1. Hf2NiCu (#38), +1.6% biaxial strain in the (010) plane, other dimensions held: WC (remark: doubtful: the average over energy may be far from the value at the Fermi level itself, and can even change the other way) density of states within about 0.2 eV of the Fermi level 0.981 states/eV per atom
2. NbPb2 (#180): DFT-PBE bulk modulus 84 GPa
3. HgMnTe2 (P-4m2), +0.75% biaxial strain in the (001) plane: DFT-PBE largest spin moment on one atom 4.101 μB, energy relative to the unstrained cell 0.385 meV/atom, mean in-plane stress, positive in tension 0.263 GPa
4. TaVO5 (#12), +2% biaxial strain in the (001) plane: HSE03 computed band gap 2.41 eV
5. FeBr3 (#148), -1.2% biaxial strain in the (0001) plane: rVV10 (remark: without LO-TO splitting) highest zone-center phonon 205 cm-1
6. RhNiAl2 (#123), at 4.5 GPa: MACE-MPA-0 (machine-learned potential) (remark: without LO-TO splitting) highest zone-center phonon 388 cm-1
7. SnGeSiTe6 (#9): DFT-PBE volume 33.6 Å³/atom
8. Si3Sb4 (#176): PET-OMat-S (machine-learned potential) bulk modulus 34 GPa
9. vacancy-ordered double perovskite Cs2PtCl6 (#225), +1.5% biaxial strain in the (001) plane: CHGNet 0.3.0 (machine-learned potential) volume 32.1 Å³/atom [experiment: unstrained Cs2PtCl6 (Fm-3m): volume = 29.35 Å³/atom (diffraction)]
10. Ba2Pd4PSb3 (#99), on the lattice of Ba2Pd4PAs3: DFT-PBE density of states within about 0.2 eV of the Fermi level 0.404 states/eV per atom
11. ScCo3B2 (#191), on the lattice of ErCo3B2: DFT-PBEsol computed band gap 0.00 eV
12. La2NAs (#156): PET-OMat-S (machine-learned potential) volume 29.5 Å³/atom
13. NbGe2 (Cmcm): DFT-PBEsol computed band gap 0.00 eV [experiment: NbGe2 (phase not stated): band gap = 0 eV (metallic, no gap)]
14. Sc3InN4 (P4/mmm): DFT-PBEsol elastic constant C33 354.0 GPa, elastic constant C44 143.0 GPa, Poisson's ratio (Hill average) 0.221, longitudinal speed of sound in a polycrystal 8.415 km/s, transverse speed of sound in a polycrystal 5.037 km/s, elastic Debye temperature 733.8 K
15. BaYAs (#139), +2% biaxial strain in the (110) plane: rSCAN computed band gap 0.00 eV
16. B1 LaSb, +2% biaxial strain in the (001) plane, other dimensions held: DFT-PBE mean distance to the nearest neighbour 3.273 Å, shortest distance from Sb to its first shell of neighbours 3.273 Å, longest distance from Sb to its first shell of neighbours 3.338 Å